Calculated properties

Task: estimate the rev-vdW-DF2 result for tetragonal Pt5Al (space group P4/mmm).
Answer: density of states N(E) averaged over approximately EF ± 0.2 eV 1.138 states/eV per atom

Task: estimate the GGA-PBEsol result for the (101) surface of ZrPd5In4 (space group P4/mmm) (9.8 Å film).
Answer: density of states N(E) averaged over approximately EF ± 0.2 eV 0.531 states/eV per atom

Q: What does DFT-LDA give for the rhombohedral Cd2Zn2S3Se(11-20) surface (space group R3m) (slab thickness = 4.0 Å)?
A: The IP is 6.12 eV.

Q: What does HSE12 give for the cubic MgRuNiAl(110) surface (space group F-43m) (slab thickness = 4.2 Å)?
A: The density of states N(E) averaged over approximately EF ± 0.2 eV is 0.425 states/eV per atom.

Q: What does GGA-PBEsol give for tetragonal La2ScPd4Sb3 (space group P-4m2)?
A: The density of states N(E) averaged over approximately EF ± 0.4 eV is 0.531 states/eV per atom, the modulus of rigidity (Hill average) is 24.55 GPa, the isotropic Young's modulus in the Voigt–Reuss–Hill (VRH) scheme is 68.09 GPa, the c11 is 139.6 GPa, the c12 is 68.27 GPa and the c13 is 87.24 GPa.

Q: What does r2SCAN+D3(BJ) give for Si_In (site 2 of 2) in triclinic diindium pentatelluride (In2Te5) (space group P1) (site fraction 1/8)?
A: The substitution energy is 1.85 eV.

Q: What does r2SCAN+D3(BJ) give for Sn_In (site 4 of 5) in orthorhombic In5GaP2Sb4 (space group Pmm2) (site fraction 1/10)?
A: The calculated HOMO-LUMO energy gap ΔEHL is 0.000 eV.

Task: estimate the HSE result for monoclinic IrIn (space group C2/m).
Answer: calculated Eg 0.00 eV

Q: What does GGA-PBEsol give for a thin film exposing the (100) face of Nb2Se (ca. 14 Å thick, outermost niobium exchanged for tantalum)?
A: The average nearest-neighbor distance is 2.652 Å, the out-of-plane distance between the outermost atoms is 11.85 Å and the substituent–host nearest-neighbor distance in the film is 2.637 Å.

Task: estimate the HSE result for Se substituting for P in Ga6N3P2As (space group C222) (1 in 4).
Answer: calculated largest Eg near the Fermi energy 1.167 eV and calculated HOMO-LUMO energy gap ΔEHL 0.000 eV

Task: estimate the GGA-PBEsol result for hexagonal SrCuP (space group P-6m2).
Answer: c13 34.52 GPa, c33 116.9 GPa, c44 40.23 GPa, Poisson's ratio (Voigt–Reuss–Hill average) 0.231, polycrystalline longitudinal sound velocity 5.284 km/s and polycrystalline transverse sound velocity 3.127 km/s

Task: estimate the r2SCAN+rVV10 result for an atomically thin sheet of monoclinic Hf2S3Te (space group Pm) (2-layer slab) (remark: doubtful).
Answer: IP 5.13 eV

Q: What does DFT-LDA give for S_Se (site 1 of 3) in rhombohedral La8Ge3Se5 (space group R-3m) (site fraction 1/10)?
A: The density of states N(E) averaged over approximately EF ± 0.4 eV is 0.304 states/eV per atom.

Task: estimate the PET-OMat-S (machine-learned potential) result for Sn_Te (q = 0) (7-fold site) in monoclinic Cs2BaSn2Te4 (space group C2/m) (27-atom simulation cell, with respect to the elemental phases).
Answer: E_f 2.70 eV

Task: estimate the HSE result for Sr_La in rhombohedral LiLa2FeO6 (space group R-3) (site fraction 1/8) (remark: not the ground state).
Answer: calculated largest Eg near the Fermi energy 2.245 eV, calculated HOMO-LUMO energy gap ΔEHL 0.000 eV, total spin magnetic moment of the cell 13 Bohr magnetons and largest on-site spin moment 2.742 Bohr magnetons

Task: estimate the PET-OMAD-S (machine-learned potential) result for LaY2ScIn4 (space group R-3m).
Answer: c44 14.60 GPa, Poisson's ratio (Voigt–Reuss–Hill average) 0.396, polycrystalline longitudinal sound velocity 3.383 km/s, polycrystalline transverse sound velocity 1.403 km/s and elastic Debye temperature θD 160.4 K

Task: estimate the PET-OMat-S (machine-learned potential) result for cubic BaPdGe (space group P213).
Answer: min. optical phonon freq. at Γ (imag. as negative) 49.48 cm^-1

Task: estimate the PBEsol+DMFT result for the rhombohedral MnPt3Sb8(0001) surface (space group R-3) (slab thickness = 3.7 Å) (remark: not the ground state).
Answer: largest persistent d-electron local moment in the paramagnet 3.372 Bohr magnetons and largest instantaneous d-shell moment m_inst 3.527 Bohr magnetons

When bulk PbSe0.5Te0.5 (alloy, Fm-3m) is measured, the band gap is 0.3 eV (300 K, optical gap).
Q: What does HISS give for the tetragonal Pb2SeTe(110) surface (space group I41/amd) (slab thickness = 8.9 Å)?
A: The calculated direct gap Eg,dir is 1.686 eV.

Task: estimate the revTPSS result for O_i (q = 0) in trigonal Na3Ba3SbBi2 (space group P31m) (27-atom simulation cell, with respect to the elemental phases) (remark: doubtful: it includes the strain energy of another functional's geometry).
Answer: E_f -2.43 eV

Task: estimate the GGA-PBEsol result for Si substituting for C in KC (space group I41/acd) (1 in 16).
Answer: substitution energy 1.39 eV

Task: estimate the EV93 result for the orthorhombic NiTi2O5(001) surface (space group Cmcm) (slab thickness = 9.8 Å).
Answer: IP 4.25 eV

Q: What does r2SCAN+D3(BJ)-ATM give for V_Sc (q = 0) (site 2 of 3) in tetragonal YSc5N6 (space group P4/mmm) (48-atom supercell) (remark: doubtful: the moment doesn't fit the electron count, so bands are partly filled on this k-mesh)?
A: The total spin magnetic moment of the cell is 1.341 Bohr magnetons and the largest on-site spin moment is 0.229 Bohr magnetons.

Task: estimate the HSE result for tetragonal Nb2FeNiSn2 (space group I-42d).
Answer: bulk modulus K 171 GPa

Task: estimate the r2SCAN+D3(BJ) result for a sheet of Li2HOCl (space group P4mm) (2 layers).
Answer: out-of-plane distance between the outermost atoms 7.514 Å and average interlayer spacing 4.534 Å

Q: What does r2SCAN+rVV10 give for orthorhombic Ti2VSi2Ge (space group Cmmm)?
A: The density of states N(E) averaged over approximately EF ± 0.2 eV is 0.556 states/eV per atom.

Task: estimate the r2SCAN+D3(BJ)-ATM result for the tetragonal Rh5AgIn4(101) surface (space group P4/mmm) (slab thickness = 12.5 Å).
Answer: work function Φ 3.93 eV

Q: What does MACE-MPA-0 (machine-learned potential) give for monoclinic RhNi2Pt2 (space group C2/m)?
A: The modulus of rigidity (Hill average) is 81.73 GPa, the isotropic Young's modulus in the Voigt–Reuss–Hill (VRH) scheme is 219.1 GPa, the highest phonon frequency at q = 0 for the cell used in the calculation is 199.6 cm^-1, the energy of mixing ΔE_mix (reference states: RhNi4 and RhPt4, both in space group I4/m) is -39.55 meV atom⁻¹, the Poisson's ratio (Voigt–Reuss–Hill average) is 0.340 and the polycrystalline longitudinal sound velocity is 4.774 km/s.

Task: estimate the HSE12 result for the hexagonal Mg2Ga(0001) surface (space group P63/mmc) (slab thickness = 7.2 Å).
Answer: calculated Eg 0.00 eV

Task: estimate the mBEEF result for the (100) surface of HfNb5C4 (space group C2/m) (6.6 Å film) (remark: doubtful).
Answer: density of states N(E) averaged over approximately EF ± 0.2 eV 0.884 states/eV per atom

Q: What does MACE-MPA-0 (machine-learned potential) give for hexagonal Sr3PtAl3Sn2 (space group P-62m)?
A: The formation energy from the elements is -0.55 eV per atom.

Q: What does SG4 give for a neutral Hf-on-Zr antisite (15-fold site) in Hf3Zr7Ga3Sb3 (space group P-62m) (32-atom cell, from the pure elements) (remark: doubtful: it includes the strain energy of another functional's geometry)?
A: The E_f is 0.29 eV.